α-germanium nitride
functional: SevenNet-l3i5 (machine-learned potential)
volume per atom: 12.8 A^3/atom

tetragonal lead titanate in P4mm, no. 99, at 5 GPa
functional: DFT-PBEsol
theoretical minimum direct energy gap: 1.747 eV

MnFe3Co2Ni2 in Fmmm, no. 69, +1% biaxial strain parallel to (001)
functional: DFT-PBE
near-Fermi-level density of states (DOS, window half-width ≈ 0.2 eV): 0.986 states/eV per atom
spin polarisation of the electronic states near the Fermi level: -66.76 %
largest atomic spin magnetic moment: 3.127 μ_B
elastic strain energy: 1.728 meV atom⁻¹
mean in-plane stress (negative in compression): 2.797 GPa

2H-gallium arsenide
functional: DFT-r2SCAN
frequency of the lowest Γ-point optical mode (negative values denote imaginary frequencies): 60.97 cm-1

Ta4VN5 in P-6m2, no. 187, -1.6% biaxial strain parallel to (0001)
functional: SCAN
volume per atom: 10.0 A^3/atom

Pb3S2Se in Immm, -0.75% uniaxial strain along [100]
functional: PET-MAD-S 1.6 (machine-learned potential)
remark: without LO-TO splitting
top zone-centre optical mode: 202 cm-1

Zn3SSe2 in Imm2
functional: WC
theoretical E_gap: 1.19 eV

alumina in R3m, no. 160
functional: SevenNet-l3i5+D3(BJ) (machine-learned potential)
frequency of the lowest Γ-point optical mode (negative values denote imaginary frequencies): 220.4 cm-1

H4MnO2Br2 in C2/m, no. 12, uniaxial strain ∥ [010]: +3%
functional: LDA+U
remark: not the ground state
magnetic moment: 0.56 μB per atom

Mn2CoAuSb2 in R3m, no. 160
functional: DFT-PBE
mass per unit volume: 8.820 g/cm³
mean nearest-neighbour (NN) spacing: 2.541 Å
a-axis lattice constant: 4.291 Å
c-axis length: 21.59 Å
⟨d⟩ from the Au site to its 8 NNs: 2.755 Å

W2TeO9 in Cmmm, +1.5% shear strain between [001] and [010]
functional: DFT-PBE
elastic strain energy: 0.644 meV atom⁻¹
shear stress: 0.906 GPa

LuInO2Se in P2/m, no. 10, at 10 GPa
functional: DFT-PBE
volume per atom: 16.9 A^3/atom

magnesium chromite in I41/amd, no. 141, +3% biaxial strain parallel to (001)
functional: DFT-PBEsol
remark: doubtful
CBM effective mass: 0.97 m_e

mu-Nb7Co6, uniaxial strain ∥ [0001]: +0.5%
functional: MS2
near-Fermi-level density of states (DOS, window half-width ≈ 0.4 eV): 0.962 states/eV per atom

NbMoS4 in R3m, no. 160, uniaxial strain ∥ [1-100]: -0.8%
functional: DFT (LDA)
volume per atom: 17.2 A^3/atom

Cu3PO4F3 in R3, no. 146
functional: vdW-DF-cx
formation energy from the elements: -1.39 eV per atom

Au3Mg in Pm-3m, no. 221
functional: DFT-r2SCAN
volume per atom: 17.3 A^3/atom
experiment: Au3Mg (Cmcm): volume 16.92 Å³/atom (diffraction)

Li2TaNbSe6 in R-3
functional: DFT-PBEsol
formation energy from the elements: -0.76 eV per atom

TlO4Cl in F-43m, no. 216, +2.25% biaxial strain parallel to (110)
functional: revPBE
remark: doubtful
CBM effective mass: 0.84 m_e

4H-zinc sulfide, (0001) biaxial strain, ε_∥ = +1.6%, ε_⊥ = 0
functional: DFT-PBEsol
mean nearest-neighbour (NN) spacing: 2.340 Å
minimum first-shell coordination distance d_min of S: 2.337 Å
maximum first-shell S–neighbour separation r_max: 2.348 Å

ordered W0.25Mo0.75Se2 in Pmm2, no. 25, -1.5% biaxial strain parallel to (010)
functional: optB88-vdW
remark: doubtful
CBM effective mass: 0.85 m_e

TiNbMo2 in Imm2, no. 44
functional: DFT-r2SCAN
a-axis lattice constant: 3.188 Å
lattice parameter b: 4.451 Å
c-axis length: 9.203 Å
mass per unit volume: 8.462 g/cm³
mean nearest-neighbour (NN) spacing: 2.710 Å
minimum first-shell coordination distance d_min of Ti: 2.740 Å

YMn2Al2 in Imma, no. 74
functional: DFT-PBE
largest atomic spin magnetic moment: 0.000 μ_B

Bi3InO4Se2 in Amm2, no. 38
functional: MACE-MPA-0 (machine-learned potential)
frequency of the lowest Γ-point optical mode (negative values denote imaginary frequencies): -73.02 cm-1